formula; symmetry; case; theory; remark; result; observed
CuMnO2; C2/m; -; LAK; -; spin magnetic moment μS on the manganese atom 3.34 Bohr magnetons; ordered moment 3.03 μB (for Mn, 4 K, neutron powder diffraction)
hexagonal B2Co3Y; No. 191; -; HSEsol; -; average volume per atom 11 Å³ per atom; volume 11.18 Å³/atom (diffraction)
monoclinic CuO; -; -; vdW-DF3-opt2; -; calculated Eg 0.0 eV; -
L12 IrMn3; -; -; r²SCANh; -; formation enthalpy -0.4 eV/atom; -
half-Heusler CoSbTi; -; -; r²SCAN+D4; -; "G_iso 86.6 GPa; orientation-averaged Young's modulus 220 GPa; ν (polycrystalline) 0.268; C11 295 GPa; C12 88.8 GPa; C13 88.8 GPa"; Young's modulus 196 GPa (half-Heusler, polycrystal, spark plasma sintered, PEM)
tetragonal Mn3O4; No. 141; -; r²SCAN0; in its own antiferromagnetic order; net magnetic moment μ 0.0 Bohr magnetons per atom; saturation moment per atom 0.264 μB (body-centred tetragonal, 0 K)
1T-Se2V; -; -; PBE+U; -; average volume per atom 24 Å³ per atom; -
monoclinic GeP; -; -; MACE-MPA-0 (a learned potential that was trained on PBE), at its own relaxed structure and not DFT's; -; average volume per atom 23 Å³ per atom; volume 20.75 Å³/atom (90 K, diffraction)
LaIn3; Pm-3m; -; LDA; -; average volume per atom 25 Å³ per atom; -
211 MAX phase AlCCr2; -; -; vdW-DF3-opt2; -; formation enthalpy -0.2 eV/atom; -
tetragonal RhSn2; No. 140; -; MACE-MPA-0 (a learned potential that was trained on PBE), at its own relaxed structure and not DFT's; -; average volume per atom 20 Å³ per atom; volume 19.37 Å³/atom (diffraction)
AgInTe2; I-42d; on the r2SCAN+rVV10 structure; r²SCAN with spin-orbit coupling; by independent particles and with the shift to HSE06's gap; high-frequency dielectric constant ε∞ 9.22; electronic permittivity 6.48 (300 K, E perpendicular to [111])